Calculated properties

[HSE] rhombohedral CaBiSc₂O₆ (calcium bismuth scandium oxide) (space group R3, #146): computed band gap E_g = 1.29 eV
[r2SCAN+U] monoclinic Sr₃CeTi₄O₁₂ (strontium cerium titanium oxide) (space group Pm, #6): computed band gap E_g = 0.00 eV
[HSE] rhombohedral Ba₃Lu₄O₉ (barium lutetium oxide) (space group R3, #146): computed band gap E_g = 5.00 eV; vs experiment: band gap 5.64 eV (powder, diffuse reflectance)
[HSE] rhombohedral Na₃Tl₃CaBr₈ (sodium thallium calcium bromide) (space group R3̄m, #166): computed band gap E_g = 3.57 eV
[HSE] tetragonal Ag₂InSbSe₄ (space group I4̄m2, #119): computed band gap E_g = 0.00 eV
[r²SCAN] tetragonal BaMgInGe₂ (barium magnesium indium germanide) (space group I4̄m2, #119): computed band gap E_g = 0.00 eV
[r²SCAN] orthorhombic Ru₂InP (ruthenium indium phosphide) (space group Pmmn, #59): computed band gap E_g = 0.00 eV
[r2SCAN+rVV10] PdVSe4 (space group Cm): computed band gap E_g = 0.00 eV
[r²SCAN] orthorhombic strontium monosilicide (SrSi) (space group Immm, #71): computed band gap E_g = 0.00 eV
[r2SCAN+U] monoclinic RbFeInF₆ (rubidium iron indium fluoride) (space group C2, #5): computed band gap E_g = 2.17 eV
[r²SCAN] rhombohedral Li₄CeY₃S₈ (lithium cerium yttrium sulfide) (space group R3̄m, #166): computed band gap E_g = 0.48 eV
[HSE] BaPb2GeCl8 (space group P2/m): computed band gap E_g = 4.25 eV
[HSE] monoclinic Pu₂(CN₂)₃ (space group C2/m, #12): computed band gap E_g = 2.52 eV
[r2SCAN+rVV10] monoclinic Ba-Zn-Bi compound Ba₂ZnBi₆ (space group C2/m, #12): computed band gap E_g = 0.00 eV
[HSE] triclinic C₃₈H₃₄N₆ (space group P1̄, #2): computed band gap E_g = 2.00 eV
[HSE] Cu4Si (space group Imma): computed band gap E_g = 0.00 eV
[GW (G0W0 from r2SCAN)] monoclinic AgTa(PO₄)₂ (space group C2/m, #12): computed band gap E_g = 5.23 eV
[r²SCAN] tetragonal Ti-Ni-Ru compound Ti₄Ni₃Ru (space group P4/mmm, #123): computed band gap E_g = 0.00 eV
[HSE] cubic Rb₄U₃SnO₁₂ (rubidium uranium tin oxide) (space group Im3̄m, #229): computed band gap E_g = 2.50 eV
[r²SCAN] orthorhombic Zr-Cu-Al compound ZrCuAl (space group Imma, #74): computed band gap E_g = 0.00 eV
[r²SCAN] orthorhombic Rh-Pd-Sn compound Rh₃PdSn₂ (space group Pmc2₁, #26): computed band gap E_g = 0.00 eV
[r2SCAN+rVV10] C26H27NO4 (space group P1): computed band gap E_g = 3.60 eV
[GW (G0W0 from HSE06)] beta-tin(II) sulfide: computed band gap E_g = 0.77 eV; vs experiment: SnS (orthorhombic, Pnma): band gap 1.1 eV (approximate)
[r2SCAN+U] cubic Tl₄Mg₃MnF₁₂ (thallium magnesium manganese fluoride) (space group Im3̄m, #229): computed band gap E_g = 3.93 eV
[HSE] monoclinic Na₂LiMnF₆ (sodium lithium manganese fluoride) (space group P2₁/c, #14): computed band gap E_g = 3.58 eV
[HSE] monoclinic Rb₂Nb₂P₂S₁₁ (space group P2₁/m, #11): computed band gap E_g = 2.11 eV
[HSE] cubic Pd-Au-Bi compound Pd₂AuBi (space group Fm3̄m, #225): computed band gap E_g = 0.00 eV
[HSE] Y2AtBr2 (space group C2/m): computed band gap E_g = 1.02 eV
[HSE] monoclinic K₄OSe (space group P2₁/c, #14): computed band gap E_g = 2.42 eV
[HSE] HfP2O6Cl2 (space group P-3m1): computed band gap E_g = 6.24 eV
[r²SCAN] Mg2Pt5GaB2 (space group P4/mbm): computed band gap E_g = 0.00 eV
[HSE] monoclinic C₁₀H₈O₈Zn (space group C2/c, #15): computed band gap E_g = 2.86 eV